Within PBE, Rh4Pt2Al7 (space group R-3m) is found to have a formation energy of -1.04 eV per atom. α-sodium amide was studied in G0W0 from r²SCAN, before the exciton, where its calculated band gap by G0W0, before the exciton equals 4.98 eV. Within r²SCAN+rVV10, defect chalcopyrite manganese gallium selenide is found to have a volume of 24.6 Å³ per atom. Experiment gives it a volume of 24.76 Å³/atom (diffraction). TiVC₂ (space group I4₁/amd) (compare: mixture) was studied in LDA against the same mixture, where its energy in LDA above the mixture of its competing phases equals 29 meV per atom. Within r²SCAN, Y3CI3 (space group C2/m) is found to have a density of 5.03 g/cm³, an energy above competing phases of 48 meV/atom, a cohesive energy of 4.56 eV/atom and a states at Fermi level of 0.20 per eV per atom. Within r²SCAN, cubic barium fluoride is found to have a bulk modulus of 61 GPa. Measurements on it find a bulk modulus of 58.38 GPa (fluorite, single crystal, 298 K, adiabatic, from single-crystal constants, ultrasonic pulse). Within PBE, La₂MgFeO₆ (space group P2₁/c) is found to have a volume of 12.4 Å³ per atom. Within r²SCAN, LuZrN₂ (space group R-3m) is found to have a net magnetic moment of 0.00 μB per atom. BaMgMnGe2 (space group I-4m2) was studied in r²SCAN, where its density equals 5.14 g/cm³, its energy above competing phases equals 33 meV/atom, its cohesive energy equals 3.44 eV/atom and its states at Fermi level equals 0.08 per eV per atom. Rb₂BaCaBr₆ (space group Fm-3m) was studied in DD-RSH-CAM with spin-orbit coupling, where its calculated excess of the least direct gap over the band gap by DD-RSH-CAM equals 0.00 eV. Nb6Mn6Ge (space group R-3m) was studied in PBE, where its net magnetic moment equals 0.00 μB per atom. Within r²SCAN, CaBr₂ (calcium bromide) (space group C2/c) is found to have an electronic permittivity of 2.95. Within r²SCAN, Y₅Mg₃H₆ (space group P4mm) is found to have a density of 3.62 g/cm³, an energy above competing phases of 13 meV/atom, a cohesive energy of 3.38 eV/atom and a states at Fermi level of 0.35 per eV per atom. Within r²SCAN, Hg₃(AsO₄)Cl (space group P2₁3) is found to have a net magnetic moment of 0.00 μB per atom. Within PBE, Cs2O (space group Fm-3m) is found to have a formation energy of -0.87 eV per atom. In the lab, Cs2O (R-3m) shows a formation enthalpy of -82.1 kcal/mol, or -1.19 eV/atom (298 K). Within r²SCAN+U, GdW₂O₇(OH) (space group Pc) is found to have a calculated band gap of 4.17 eV. Within HSEsol, cubic perovskite rubidium germanium iodide is found to have a calculated least direct gap of 0.58 eV, a density of 4.51 g/cm³ and an energy above competing phases of 23 meV/atom. Li2NiMnO4 (space group Imma) was studied in r²SCAN, where its largest atomic moment equals 2.49 μB, its magnetisation equals 0.17 T and its lead of parallel spins over the best other order equals -43 meV per magnetic atom. Within r²SCAN+rVV10, BiPdO₂Cl (space group I4mm) is found to have a net magnetic moment of 0.00 μB per atom. BaSr₂Ti₂O₇ (space group I4/mmm) was studied in r²SCAN, where its density equals 5.41 g/cm³, its energy above competing phases equals 3 meV/atom and its cohesive energy equals 6.28 eV/atom. Within r²SCAN+rVV10, Na₃Lu₂Cl₉ (space group P1) is found to have a calculated band gap of 5.59 eV. Within HSE06, SbAsTe₂Se (space group R3m) is found to have a calculated least direct gap of 0.74 eV. Cs2KAgO2 (space group Pnnm) was studied in HSE06, where its calculated band gap equals 3.11 eV. Within r²SCAN, Ni4BH3 (space group C2/m) is found to have a volume of 6.9 Å³ per atom.